First-principles data

| formula | space group | case | measured | theory | remark | result |
|---|---|---|---|---|---|---|
| Al3InP2AsSb | Pm | - | - | r²SCAN | - | mean distance from In to its 4 nearest neighbours 2.599 Å; mean distance from Al to its 4 nearest neighbours 2.489 Å |
| hafnium zirconium titanium nitride (HfZrTiN3) | Imm2 | (010) surface plane, 8.9 Å thick | - | revPBE | doubtful: it includes the strain energy of another functional's geometry | surface energy 1.26 J/m² |
| zirconium copper silicide (Zr3Cu4Si2) | P31m | Si_i×, 27-atom supercell, elemental reference states | - | GGA-PBE | doubtful: it includes the strain energy of another functional's geometry | formation energy 2.93 eV |
| ordered TiGe0.5Si1.5 | P2 | Nb_Ti (next to 2 Ge and 8 Si), with 6.25% niobium | - | GGA-PBEsol | - | lattice constant a 4.824 Å; lattice constant b 8.284 Å; lattice constant c 4.909 Å; mean distance from the doped site to its 10 nearest neighbours 2.710 Å; change in volume per atom 0.282 % |
| Ti2TaNbO8 | Pm | - | - | r²SCAN | doubtful | density of states within about 0.4 eV of the Fermi level 0.447 states/eV per atom |
| (100) tetragonal indium(II) telluride surface | - | 8.6 Å thick | - | DFT-LDA | doubtful: it includes the strain energy of another functional's geometry | surface energy 0.25 J/m² |
| intermetallic Ru3Ir5 | Amm2 | Cu_Ru (site 1 of 3), with 16.7% copper | - | r²SCAN | - | density of states within about 0.4 eV of the Fermi level 0.937 states/eV per atom |
| (110) intermetallic LiRhAl2 surface | Fm-3m | 6.4 Å thick | - | PET-MAD-S 1.6 (machine-learned potential) | - | surface energy 1.40 J/m² |
| intermetallic Ca2PdCd | - | (010)-oriented slab, thickness ≈ 8 Å, indices referred to the ordered cell | - | GGA-PBE | - | calculated band gap 0.00 eV |
| MgLuLi2 | Fm-3m | (110) surface, 5.0 Å film | - | WC | doubtful: it includes the strain energy of another functional's geometry | surface energy 0.75 J/m² |
| (0001) hexagonal trisodium phosphide surface | P63/mmc | 17.5 Å thick | - | GGA-PBE | - | surface energy 0.32 J/m² |
| indium gallium aluminum antimonide (In5Ga2AlSb8) | Amm2 | - | - | PBEsol+D3(BJ) | - | calculated gap between filled and empty levels 0.041 eV |
| beryllium cobalt gallium germanide (Be2Co4GaGe) | R-3m | - | - | GGA-PBEsol | - | lattice constant a 3.857 Å; lattice constant c 18.90 Å; density 8.103 g/cm³; mean distance to the nearest neighbour 2.345 Å; shortest distance between two atoms 2.334 Å |
| chalcopyrite ZnGeP2 | I-42d | (110) surface, 3.8 Å film | ZnGeP2 (I-42d): electron affinity = 3.58 eV | DFT-LDA | - | electron affinity 4.47 eV |
| ordered Mo0.5W0.5S2 | P-6m2 | vanadium dopant on a Mo site, 1 out of 4 | - | GGA-PBE | doubtful: it includes the strain energy of another functional's geometry | substitution energy -0.04 eV |
| magnesium cadmium zinc oxide (Mg2CdZn3O6) | R3 | V_Mg× (site 2 of 2), 24-atom host supercell | - | r²SCAN | - | net spin moment of the cell 2 μB; largest spin moment on one atom 0.365 μB |
| ordered In0.75Al0.25N | Cm | - | - | GGA-PBEsol | - | volume 14.1 Å³ per atom |
| (100) cristobalite-type boron arsenate surface | - | 9.0 Å thick | - | PBE+D3 | - | ionization energy 8.50 eV |
| Bi2Te3 | C2/m | - | Bi2Te3 (R-3m): volume = 33.95 Å³/atom (diffraction) | PBE+D3(BJ) | - | volume 34.1 Å³ per atom |
| tantalum niobium vanadium oxide (TaNb2VO10) | Pm | - | - | DFT-LDA | doubtful | calculated widest gap near the Fermi level 1.394 eV; calculated gap between filled and empty levels 1.394 eV |
| (010) intermetallic Mn2FeCo surface | Immm | 3.9 Å thick | - | GGA-PBEsol | doubtful | density of states within about 0.2 eV of the Fermi level 1.466 states/eV per atom; spin polarisation near the Fermi level -19.93 %; largest spin moment on one atom 2.617 μB |
| (10-10) intermetallic Ti2Ga surface | P63/mmc | 3.9 Å thick | - | GGA-PBEsol | - | calculated band gap 0.00 eV |
| titanium tungsten molybdenum sulfide (Ti2WMoS8) | P3m1 | As_S (site 5 of 8), 1 out of 24 | - | DFT-LDA | doubtful: it includes the strain energy of another functional's geometry | substitution energy 2.39 eV |
| lead(II) selenide | - | atomically thin sheet | - | GGA-PBE | - | ionization energy 4.52 eV |